- Pb3Se2Te (space group C2/m): PET-OMat-S (machine-learned potential) mean atomic volume 31.8 Å³ per atom
- In2Sn2O7 (space group Fd-3m), at 6 GPa: PET-OMAD-S (machine-learned potential) mean atomic volume 11.9 Å³ per atom
- InGaS2 (space group R3m): PET-OMAD-S+D3(BJ) (machine-learned potential) mean atomic volume 22.2 Å³ per atom
- Ir2Al9 (space group P2_1/c), -3.6% uniaxial strain along [001]: PET-OMat-S (machine-learned potential) mean atomic volume 16.1 Å³ per atom; vs lab value: unstrained Ir2Al9 (P21/c): volume = 16.23 Å³/atom (diffraction)
- bcc Au: PET-OMat-S (machine-learned potential) mean atomic volume 18.0 Å³ per atom; vs lab value: Au (Fm-3m): volume = 16.88 Å³/atom (293 K, diffraction)
- FePt3 (space group P4/mmm), +1.5% biaxial strain in the (001) plane: MEAM (force field) mean atomic volume 14.3 Å³ per atom; vs lab value: unstrained FePt3 (Pm-3m): volume = 14.42 Å³/atom (diffraction)
- Fe6Co5Ni (space group Pmmm), +0.8% uniaxial strain along [010]: PBE mean atomic volume 11.5 Å³ per atom
- IrWO5 (space group Amm2): PBEsol mean atomic volume 13.0 Å³ per atom
- ordered InAs0.5Sb0.5 (space group P3m1): MACE-MPA-0 (machine-learned potential) mean atomic volume 32.9 Å³ per atom
- PdSi (space group P2_13): vdW-DF-C09 mean atomic volume 14.3 Å³ per atom; vs lab value: PdSi (Pnma): volume = 14.51 Å³/atom (diffraction)
- defect chalcopyrite ZnIn2Te4, +1.6% biaxial strain in the (001) plane: PET-MAD-S 1.6 (machine-learned potential) mean atomic volume 34.7 Å³ per atom
- GeO2 (space group I-4m2), +1% biaxial strain in the (100) plane: PET-MAD-S 1.6 (machine-learned potential) mean atomic volume 17.2 Å³ per atom; vs lab value: unstrained GeO2 (P42/mnm): volume = 9.20 Å³/atom (diffraction)
- CrTi2HfN4 (space group Pmmm): PBEsol mean atomic volume 9.7 Å³ per atom
- Lu2Si2O7 (space group C2/m), -2.4% uniaxial strain along [100]: PET-OMat-S (machine-learned potential) mean atomic volume 12.6 Å³ per atom; vs lab value: unstrained Lu2Si2O7 (C2/m): volume = 12.51 Å³/atom (293 K, diffraction)
- ZrGeO4 (space group Cmmm), at 3 GPa: PW91 mean atomic volume 11.3 Å³ per atom; vs lab value: ZrGeO4 (I41/a) at ambient pressure: volume = 10.41 Å³/atom (diffraction)
- MgSiO3 (space group C2/m): rigid-ion Morse (force field) mean atomic volume 10.2 Å³ per atom; vs lab value: MgSiO3 (Pbca): volume = 10.39 Å³/atom (diffraction)
- Tb2Fe2Zn3Sb (space group Cmcm): PBE mean atomic volume 19.1 Å³ per atom
- In (space group R-3m): PBE mean atomic volume 27.8 Å³ per atom; vs lab value: In (I4/mmm): volume = 25.49 Å³/atom (diffraction)
- trippkeite (CuAs2O4): PBEsol mean atomic volume 14.8 Å³ per atom; vs lab value: volume = 14.69 Å³/atom (diffraction)
- Hf2Rh3Zn3 (space group P4mm), +0.5% biaxial strain in the (001) plane: PET-OMAD-S (machine-learned potential) mean atomic volume 15.4 Å³ per atom
- ZrHfCN (space group Cm), +2% biaxial strain in the (010) plane: PBE mean atomic volume 12.7 Å³ per atom
- RuIr (space group P-6m2), -1% biaxial strain in the (0001) plane: PBE mean atomic volume 13.9 Å³ per atom
- ZrNb2Mo3N6 (space group P3m1): PBEsol mean atomic volume 10.4 Å³ per atom
- KLaHf2O6 (space group Amm2), started as Cm: MACE-MPA-0 (machine-learned potential) mean atomic volume 14.1 Å³ per atom
- ordered Si0.5Ge0.5 (space group P3m1), +1% biaxial strain in the (10-10) plane: PET-MAD-S 1.6 (machine-learned potential) mean atomic volume 21.8 Å³ per atom
- BN (space group P-6m2), -0.8% biaxial strain in the (0001) plane: GFN1-xTB (tight binding) mean atomic volume 9.1 Å³ per atom; vs lab value: unstrained BN (F-43m): volume = 5.91 Å³/atom (diffraction)
- Ti4GeSi7 (space group C2), -1.2% uniaxial strain along [001]: PBE mean atomic volume 14.3 Å³ per atom
- SiO2 (space group P6_222): non-SCC DFTB (tight binding) mean atomic volume 13.0 Å³ per atom; vs lab value: volume = 13.23 Å³/atom (diffraction)
- GaAs, -3% uniaxial strain along [001]: MACE-MPA-0 (machine-learned potential) mean atomic volume 23.4 Å³ per atom; vs lab value: unstrained GaAs (F-43m): volume = 22.59 Å³/atom (diffraction)
- InCrO3 (space group R3c): PET-OMat-S (machine-learned potential) mean atomic volume 11.5 Å³ per atom
- Ga2O3 (space group P-3m1): PET-OMat-S (machine-learned potential) mean atomic volume 11.9 Å³ per atom; vs lab value: Ga2O3 (C2/m): volume = 10.44 Å³/atom (273 K, diffraction)
- sinoite (Si2N2O), +2% uniaxial strain along [001]: PBEsol+D3 mean atomic volume 12.1 Å³ per atom; vs lab value: unstrained Si2N2O (Cmc21): volume = 11.76 Å³/atom (diffraction)